First-principles data

| formula | symmetry | functional | V/N [Å3/atom] | expt. |
|---|---|---|---|---|
| Al3Au7Ca2 | P-6m2 | r²SCAN | 19.9 | - |
| RbS4SrTa | Pnma | r2SCAN+rVV10 | 27.5 | - |
| Hf3O8Ti | Fmm2 | r²SCAN | 10.9 | - |
| Cu7Ge | Fm-3m | r²SCAN | 11.9 | - |
| Ac3Cu2Pt7 | R-3m | r²SCAN | 19.5 | - |
| MnO6SbSr2 | I4/m | r2SCAN+U | 12.5 | - |
| HfNbPt6 | P63/mmc | r²SCAN | 15.9 | - |
| CaCN2 | R-3m | optB86b-vdW | 14.3 | volume 14.54 Å³/atom (diffraction) |
| AgNaPdSe2 | C2/m | r²SCAN | 23.7 | - |
| Pd5Te2 | C2/m | r²SCAN | 17.5 | - |
| RbNbSe3 | Cmc21 | r2SCAN+rVV10 | 28.3 | - |
| B6Cr5 | Cmmm | r²SCAN | 8.1 | - |
| Bi2Ir | Pnnm | r2SCAN+rVV10 | 25.0 | - |
| Mg2O4Pt | P4322 | r2SCAN+rVV10 | 10.9 | - |
| Mg3N4SiSr | I41/a | HSE06 | 12.4 | volume 12.40 Å³/atom (293 K, diffraction) |
| Ag2O7Ra4 | P21/c | r2SCAN+U | 18.5 | - |
| HfTeS | P3m1 | r2SCAN+rVV10 | 26.6 | - |
| ceric molybdate | P-3m1 | r2SCAN+D4 | 15.5 | - |
| F6MnSr | R-3 | r2SCAN+U | 14.5 | - |
| SeTe7Zn8 | F-43m | r2SCAN+rVV10 | 27.4 | - |
| Al2K3O12P3 | Pna21 | r2SCAN+rVV10 | 15.1 | - |
| La3AgSnS7 | P63 | r2SCAN+rVV10 | 23.6 | - |
| InMg2N4Sb | Pmn21 | r2SCAN+rVV10 | 13.8 | - |
| CuPd2Zr | I4/mmm | r²SCAN | 15.5 | - |